O'3-sodium nickel oxide (space group C2/m, No. 12) by r2SCAN+U → bulk modulus B 126 GPa; vs experiment: bulk modulus 119.6 GPa (monoclinic Jahn-Teller distorted layered, 290 K, high-pressure neutron powder diffraction)
Zr9S2 (space group I41/amd), (112) surface by r²SCAN → work function Φ 3.61 eV
chalcopyrite zinc silicon arsenide, carriers: electrons by HSE06 → minimum eigenvalue of the non-SOC HSE06 electron effective mass tensor 0.30 mₑ, HSE06 electron effective mass along the heaviest direction without SOC 0.55 mₑ, assured HSE06 electron DOS effective mass without spin-orbit coupling 0.43 mₑ, HSE06 electron complexity factor without spin-orbit coupling 2.0, assured electron complexity factor (HSE06, no SOC) 1.3, smallest direct gap from the lowest conduction band to the next higher band near the conduction band minimum (HSE06, no spin-orbit coupling) 0.19 eV
SrGa2O4 (space group C2) by r²SCAN → D_calc 4.74 g/cm^3, ΔE vs. competing phases 25 meV atom⁻¹, cohesion energy 5.09 eV per atom
Ruddlesden-Popper Ba2SnO4 (space group I4/mmm) by r²SCAN → D_calc 6.54 g/cm^3, ΔE vs. competing phases -31 meV atom⁻¹; vs experiment: Ba2SnO4 (I4/mmm): density 6.4 g/cm³ (nanostructure, experimental, nanocrystalline powder, hydrostatic in toluene)
Li2CaSiSe4 (space group I-42m, No. 121) by r²SCAN → modulus of elasticity in shear 19 GPa, elastic modulus (E) 50 GPa
nisbite (nickel diantimonide) by PBEsol+DMFT at 600 K with a fixed double counting → magnetic-ion contribution to the states at the poorer edge of the DMFT gap (0 if there is no gap or a wide band sets it) 0.00 %
strontium hexafluorosilicate (space group R-3m, No. 166) by diffusion Monte Carlo on cohesion (with LDA's fixed nodes) → DMC cohesive energy 5.34 eV per atom